{"formula": "L12 Pd3Sn", "sg": "Pm-3m", "case": "+1.2% biaxial strain in the (001) plane", "measured": "unstrained Pd3Sn (Pm-3m): volume 15.61 Å³/atom (diffraction)", "xc": "PET-OMat-S (machine-learned potential)", "volume [Å³/atom]": 16.6}
{"formula": "PdNiGaAl", "sg": "P4mm", "xc": "GGA-PBEsol", "lowest optical phonon at the zone centre (negative if imaginary) [cm⁻¹]": 105.9, "resistivity from phonons at 300 K (in the basal plane) [μΩ cm]": 10.57, "resistivity from phonons at 300 K (along c) [μΩ cm]": 12.44, "electron-phonon coupling constant λ": 0.491, "electrons' mean free path at 300 K [nm]": 9.667}
{"formula": "TiCu3", "sg": "P4/mmm", "xc": "TM", "remark": "doubtful", "calculated band gap [eV]": 0.00}
{"formula": "Mg3Zr", "sg": "P4/mmm", "xc": "r2SCAN meta-GGA", "volume [Å³/atom]": 22.2}
{"formula": "ZnWN2", "sg": "P63mc", "xc": "LDA (VWN)", "density of states within about 0.2 eV of the Fermi level [states/eV per atom]": 0.038}
{"formula": "KLaSeTe", "sg": "R3m", "xc": "GGA-PBEsol", "elastic Debye temperature [K]": 198.9}
{"formula": "La3YO6", "sg": "P3m1", "xc": "DFT-LDA", "energy of formation [eV/atom]": -3.69}
{"formula": "TeOF2", "sg": "P1", "measured": "TeOF2 (P21): volume 15.07 Å³/atom (diffraction)", "xc": "r²SCAN+D3(BJ)", "volume [Å³/atom]": 15.0}